Calculated properties

Formula, Space group, System, Theory, Remark, top zone-centre optical mode [cm-1], experimental value
layered LiCoO2, R-3m, +4.5% uniaxial strain along [0001], GGA-PBEsol, without LO-TO splitting, 574, "unstrained LiCoO2 (rhombohedral layered, R-3m): highest zone-centre phonon = 595 cm⁻¹ (Raman spectroscopy)"
rock-salt NbC, Fm3̄m, -, GGA-PBEsol, without LO-TO splitting, 540, "zone-centre TO phonon = 17 THz (zone-centre optical mode, TO and LO not distinguished)"
MnTe, Fm3̄m, -, GGA-PBEsol, not the ground state; without LO-TO splitting, 164, "MnTe (F-43m): highest zone-centre phonon = 190 cm⁻¹ (film, 17 K, Raman scattering)"
Al₂NP, P3m1, at 5 GPa, LDA, without LO-TO splitting, 683, -
anatase TiO₂, -, +1% biaxial strain in the (001) plane, GGA-PBEsol, without LO-TO splitting, 598, "unstrained TiO2 (anatase, I41/amd): highest zone-centre phonon = 639 cm⁻¹ (powder, Raman)"
MgCd5Se5Te, Cm, -, PET-MAD-S 1.6 (machine-learned potential), without LO-TO splitting, 284, -
CuPt-ordered In2PAs, R3m, +1.5% biaxial strain in the (0001) plane, PW91, without LO-TO splitting, 288, -
SnP₃, R3̄m, at 8 GPa, GGA-PBE, without LO-TO splitting, 371, -
WSnSi, Cm, -, PET-OMAD-S (machine-learned potential), without LO-TO splitting, 383, -
SiGe, Amm2, "+2.4% biaxial strain in the (100) plane, other dimensions held", Tersoff (force field), without LO-TO splitting, 461, "Si0.5Ge0.5 (diamond-type random alloy, Fd-3m): highest zone-centre phonon = 490 cm⁻¹ (film, 300 K, Raman scattering)"
TaIrCo₂, P4/mmm, -, MACE-MPA-0 (machine-learned potential), without LO-TO splitting, 212, -
Zr₂Au, I4/mmm, -, GGA-PBE, without LO-TO splitting, 208, -
Pd2Au, Immm, -, EAM (force field), without LO-TO splitting, 167, -
CdZn₃O₄, Amm2, -, GGA-PBEsol, without LO-TO splitting, 572, -
wurtzite HgSe, -, -, GGA-PBE, without LO-TO splitting, 163, "HgSe (F-43m): highest zone-centre phonon = 133 cm⁻¹ (90 K, Raman scattering)"
Al₂B₃N₄P, Cm, -, PET-OMAD-S (machine-learned potential), without LO-TO splitting, 976, -
MgZnSiO₄, Imma, -, SevenNet-0 (machine-learned potential), without LO-TO splitting, 803, -
rock-salt SnSb, Fm3̄m, +1% uniaxial strain along [001], GGA-PBEsol, without LO-TO splitting, 91, -
HfZr₂N₃, P2/m, -, SevenNet-0 (machine-learned potential), without LO-TO splitting, 495, -
Al2AsSb, R3m, "+1.5% biaxial strain in the (0001) plane, other dimensions held", PET-OMat-S (machine-learned potential), without LO-TO splitting, 340, -
Hf2Au, I4/mmm, -, MACE-MPA-0 (machine-learned potential), without LO-TO splitting, 157, -
Sn₂Si₃, R3̄m, -, PET-OMat-S (machine-learned potential), without LO-TO splitting, 454, -
Li₂HgPb, P6₃/mmc, -, PET-OMat-S (machine-learned potential), without LO-TO splitting, 312, -
MgI₂, R3̄m, +1.5% biaxial strain in the (0001) plane, PBEsol+D3(BJ), without LO-TO splitting, 279, -
LiAgClBr, P4/mmm, -, GGA-PBEsol, without LO-TO splitting, 177, -
HgSnCO, R3m, -, MACE-MPA-0 (machine-learned potential), without LO-TO splitting, 559, -
Pd2GeSi, P4/mmm, -, GGA-PBE, without LO-TO splitting, 174, -
alpha-GeTe, R3m, +1.5% biaxial strain in the (0001) plane, MACE-MPA-0 (machine-learned potential), without LO-TO splitting, 133, unstrained GeTe (R3m): highest zone-centre phonon = 123 cm⁻¹ (Raman)
BAlNP, R3m, -, GGA-PBEsol, without LO-TO splitting, 858, -
Ga2TeSe, P-6m2, +1.2% biaxial strain in the (0001) plane, LDA, without LO-TO splitting, 296, -
GdGa₂AlO₆, R3, -, MACE-MPA-0 (machine-learned potential), without LO-TO splitting, 679, -
NaVO2, R-3m, +1.5% biaxial strain in the (001) plane, SevenNet-l3i5+D3(BJ) (machine-learned potential), not the ground state; without LO-TO splitting, 507, -